Computed values

| Compound | Symmetry | Case | experiment | Theory | Remark | Result |
|---|---|---|---|---|---|---|
| rhombohedral Al$_{2}$Ga$_{3}$InN$_{6}$ | R3, rhombohedral | - | - | PBEsol+D3 | - | computed energy gap 2.05 eV |
| YScTi2V2Ir4 | C222 | -3% biaxial strain in the (001) plane | - | HISS | - | DOS within ~0.2 eV of E$_{F}$ 0.394 states/eV per atom; elastic strain energy 29.74 meV/atom; mean in-plane stress σ$_{∥}$ (positive = tensile) -8.904 GPa |
| rhombohedral BaGeRhSr | R3m, rhombohedral | -2% biaxial strain in the (0001) plane | - | SG4 | - | DOS within ~0.2 eV of E$_{F}$ 1.048 states/eV per atom; elastic strain energy 8.229 meV/atom; mean in-plane stress σ$_{∥}$ (positive = tensile) -1.940 GPa |
| BaCuO2 | Cmmm | +0.8% uniaxial strain along [010] | - | HSE12s | - | mean atomic volume 15.2 Å³/atom |
| rhombohedral PtS$_{8}$Ti$_{3}$ | R$\bar{3}$m, rhombohedral | - | - | r2SCAN+D3(BJ) | - | reciprocal of the direction-averaged inverse hole effective mass 0.237 mₑ |
| Fe3As | P63/mmc | - | - | HSE06 hybrid DFT | - | ΔH$_{f}$ -0.12 eV/atom |
| rhombohedral InPTeZn | R3m, rhombohedral | - | - | N12 | - | electron band mass 0.08 mₑ |
| Pb4SSe2Te | I-42m | on the lattice of Hg4SSe2Te | - | HSE06 hybrid DFT | - | computed energy gap 0.00 eV |
| CdHg3Te4 | I-42m | -1% biaxial strain in the (100) plane | - | Stillinger-Weber (force field) | - | elastic strain energy 1.110 meV/atom; mean in-plane stress σ$_{∥}$ (positive = tensile) -0.530 GPa |
| monoclinic S$_{6}$Sr$_{3}$Te | C2/m, monoclinic | - | - | HSE06 hybrid DFT | - | computed energy gap 0.90 eV |
| hexagonal GaHf$_{4}$N$_{2}$Sc | P$\bar{6}$m2, hexagonal | - | - | PET-OMat-S (machine-learned potential) | - | C$_{44}$ 63.57 GPa; isotropic Poisson ratio (VRH) 0.263; longitudinal wave velocity of the polycrystalline aggregate 4.617 km s⁻¹; isotropic aggregate V$_{S}$ 2.620 km s⁻¹; θ$_{D}$ from elastic constants 339.4 K |
| Pb4Zn3Se7 | R3m | at 1 GPa | - | DFT (PBEsol) | - | mean atomic volume 23.4 Å³/atom |
| hexagonal B$_{2}$Fe$_{3}$U | P6/mmm, hexagonal | +4.5% biaxial strain in the (0001) plane | unstrained B2Fe3U (P6/mmm): volume = 11.04 Å³/atom (diffraction) | SCAN+rVV10 | - | mean atomic volume 10.9 Å³/atom |
| tetragonal H$_{4}$Na$_{2}$Ni | I4/mmm, tetragonal | - | - | PET-OMat-S (machine-learned potential) | - | mean atomic volume 9.8 Å³/atom |
| triclinic C$_{14}$H$_{4}$S$_{12}$ | P$\bar{1}$, triclinic | +2% uniaxial strain along [010] | - | rVV10 | - | electron band mass 2.52 mₑ |
| beta-Br$_{3}$CsPb | - | -2% uniaxial strain along [001] | - | B3LYP | - | computed energy gap 3.18 eV |
| orthorhombic C$_{4}$H$_{10}$NO$_{5}$Re | Pca2$_{1}$, orthorhombic | at 0.5 GPa | C4H10NO5Re (Pca21) at ambient pressure: volume = 9.40 Å³/atom (100 K, diffraction) | r2SCAN+D3(BJ) | - | mean atomic volume 8.9 Å³/atom |
| monoclinic Cd$_{2}$O$_{8}$Sn$_{3}$ | C2/m, monoclinic | - | - | DFT-LDA | doubtful | reciprocal of the direction-averaged inverse hole effective mass 3.334 mₑ |
| Sn3GeSi8 | Cm | -1.5% uniaxial strain along [001] | - | DFT-LDA | - | DOS within ~0.4 eV of E$_{F}$ 0.087 states/eV per atom; elastic strain energy 1.730 meV/atom; axial stress under uniaxial loading (tensile positive) -1.560 GPa |
| hexagonal N$_{4}$ScTi$_{3}$ | P6$_{3}$/mmc, hexagonal | on the lattice of YTi3N4 | - | HSE06 hybrid DFT | - | DOS within ~0.4 eV of E$_{F}$ 0.314 states/eV per atom |
| Na4MgSi2Se6 | C2 | -1% uniaxial strain along [100] | unstrained Na4MgSi2Se6 (monoclinic, C2): band gap = 2.85 eV | B1WC | - | computed E$_{g}$ (direct) 3.812 eV |
| hexagonal O$_{19}$Ta$_{7}$Y | P$\bar{6}$c2, hexagonal | +0.5% biaxial strain in the (0001) plane | - | r2SCAN meta-GGA | - | lattice constant a 6.242 Å; cell length c 19.85 Å; calculated density 8.227 g/cm³; nearest-neighbor distance averaged over all atoms 1.984 Å; shortest Y–neighbor distance in the first coordination shell 2.395 Å; longest Y–X distance (X = first-shell neighbor) 2.614 Å |
| rhombohedral Bi$_{2}$CaSn$_{2}$ | R$\bar{3}$m, rhombohedral | - | - | DFT (PBEsol) | - | ΔH$_{f}$ -0.30 eV/atom |
| Cs2PdF3Cl | Amm2 | - | - | DD-r2SCANH | - | computed energy gap 6.62 eV |
| trigonal O$_{6}$SbSrTa | P312, trigonal | - | - | DFT (PBEsol) | - | mean atomic volume 14.5 Å³/atom |
| rhombohedral CGaNb$_{2}$ | R$\bar{3}$m, rhombohedral | - | - | DFT (PBEsol) | - | K$_{0}$ 181 GPa |
| CF2OS | P21/c | - | - | HSE06+D3 | - | mean atomic volume 16.4 Å³/atom |
| orthorhombic CSi$_{6}$Sn$_{3}$ | Imm2, orthorhombic | +1% biaxial strain in the (001) plane | - | DFT (PBEsol) | - | elastic strain energy 1.749 meV/atom; mean in-plane stress σ$_{∥}$ (positive = tensile) 1.299 GPa |
| tetragonal Ag$_{5}$Au$_{2}$ | I4/mmm, tetragonal | - | - | DFT (PBEsol) | - | K$_{0}$ 134 GPa |
| monoclinic As$_{2}$PTe$_{3}$ | Cm, monoclinic | - | - | r2SCAN+D3(BJ) | - | mean atomic volume 26.3 Å³/atom |
| tetragonal AuCaCdGe$_{2}$ | I$\bar{4}$m2, tetragonal | - | - | r2SCAN meta-GGA | - | calculated density 7.712 g/cm³; nearest-neighbor distance averaged over all atoms 2.711 Å; lattice constant a 4.356 Å; cell length c 11.23 Å; ⟨d⟩ from the Ca site to its 16 NNs 3.431 Å |
| tetragonal CoHf$_{4}$Zr | P4/mmm, tetragonal | -1.2% uniaxial strain along [001] | - | r2SCAN meta-GGA | - | DOS within ~0.2 eV of E$_{F}$ 1.034 states/eV per atom; elastic strain energy 0.401 meV/atom; axial stress under uniaxial loading (tensile positive) -0.917 GPa |